We ran PBE on SnS2 [Fd-3m] (-0.5% biaxial strain in the (001) plane) and found that its theoretical energy gap is 1.2 eV. Experimentally, unstrained SnS2 (P-3m1) has a band gap of 2.28 eV (single crystal, XPS and inverse photoemission).

When SiO2 [No. 63] (+0.5% isotropic strain within the (100) plane) is calculated with r2SCAN, the longest center-to-vertex distance in the O coordination polyhedron is 1.611 angstrom and the strain component in the direction normal to (100) is -1.862 %.

When Gd2RuMnO6 [No. 225] is calculated with LDA, the net magnetization is 1.8 μB per atom.

When Li4PbSiP4 [No. 38] is calculated with SevenNet-l3i5 (machine-learned potential) (remark: doubtful: it relaxed to a cell whose proportions differ from the given one's by over 8%), the volume per atom is 20 Å³/atom.

When ordered CoGe0.25Si0.75 [No. 146] is calculated with r2SCAN, the volume per atom is 11 Å³/atom.

We ran r2SCAN+rVV10 on ordered Sn0.5Ge0.5Se0.5Te0.5 [No. 26] (-2% isotropic strain within the (100) plane) and found that its longest center-to-vertex distance in the Se coordination polyhedron is 2.793 angstrom and its strain component in the direction normal to (100) is 1.117 %.

When MgGeO3 [C2/m] (-1% biaxial strain in the (001) plane) is calculated with revPBE+D3(BJ), the electron band mass is 0.36 mₑ.

We ran PW91 on MnSnTa2O8 [No. 12] and found that its theoretical energy gap is 1.1 eV.

We ran PBEsol on ordered AlP0.4As0.6 [No. 160] (remark: without LO-TO splitting) and found that its highest-frequency Γ mode without LO–TO splitting is 448 cm-1.

When a 2D sheet of TiBr2 (uniaxially strained by +1.2% along a shortest lattice vector) is calculated with PBEsol, the E_vac − E_CBM is 4.1 eV.

When Ta3Al5 [Pmmm] (-1.2% biaxial strain in the (010) plane) is calculated with r2SCAN, the lattice parameter a is 3.805 angstrom, the b is 4.112 angstrom, the c lattice constant is 8.143 angstrom, the ρ_calc is 8.834 g/cm3, the mean nearest-neighbour distance is 2.739 angstrom and the smallest first-neighbour distance of aluminum is 2.689 angstrom.

We ran rev-vdW-DF2 on SnCdS2 [No. 99] and found that its volume per atom is 24 Å³/atom.

When ScHfN2F [No. 187] is calculated with PET-MAD-S 1.6 (machine-learned potential), the lowest zone-center optical phonon frequency (negative if imaginary) is -122.7 cm-1.

When ordered CsGeCl1.5Br1.5 [No. 115] (lattice fixed to that of Cs2Sn2Cl3Br3) is calculated with PBE, the mean nearest-neighbour distance is 3.089 angstrom and the mean Ge-site bond distance (CN = 6) is 2.891 angstrom.

When ZnTlGaO4 [No. 160] is calculated with PET-MAD-S 1.6+D3(BJ) (machine-learned potential), the volume per atom is 12 Å³/atom.

We ran PBEsol on Cu2PbGeO4 [No. 164] and found that its density of states N(E) averaged over approximately EF ± 0.2 eV is 0.383 states/eV per atom.

When Cs3CoBr5 [No. 140] (spin-restricted) is calculated with PBE, the ΔE vs. the FM-initialized calculation is 1737 meV per Co atom.

We ran LDA on Ba2AgAuBi2 [No. 187] (uniaxially strained by -3% along [0001]) and found that its theoretical energy gap is 0.0 eV.

We ran GW (G0W0@PBE) on WO3 [Pm-3m] (+1% biaxial strain in the (001) plane) and found that its theoretical energy gap is 0.8 eV. In experiments on WO3 (P21/c), the band gap is 2.7 eV (n-type).

We ran PBE on SmCo4C4 [P42/nmc] and found that its volume per atom is 9 Å³/atom.

When TiSiC2 [No. 160] (uniaxially strained by -0.8% along [0001]) is calculated with PBEsol, the lowest zone-center optical phonon frequency (negative if imaginary) is 165.6 cm-1.

We ran revTPSS on TiAl [No. 65] and found that its volume per atom is 16 Å³/atom.

We ran LDA on Cu2GaAlO4 [P-3m1] (+0.5% uniaxial strain along [11-20]) and found that its theoretical smallest valence-to-conduction band gap at the same k-point is 2.285 eV.

When ZnLu2O4 [No. 139] is calculated with r2SCAN (remark: doubtful: it includes the strain energy of another functional's geometry), the E_f is -2.9 eV per atom.